{"compound": "FeGe2SeTe2", "space_group": "P3m1", "method": "MACE-MPA-0 (machine-learned potential)", "remark": "not the ground state; without LO-TO splitting", "maximum zone-center phonon frequency (no LO-TO splitting) [cm^-1]": 163}
{"compound": "lonsdaleite Si", "system": "+3.6% biaxial strain in (0001), no Poisson relaxation", "method": "SCC-DFTB (tight binding)", "remark": "without LO-TO splitting", "maximum zone-center phonon frequency (no LO-TO splitting) [cm^-1]": 491, "experiment": "unstrained Si (4-layer polytype, P63/mmc): highest zone-centre phonon = 516 cm⁻¹ (powder, Raman at room temperature)"}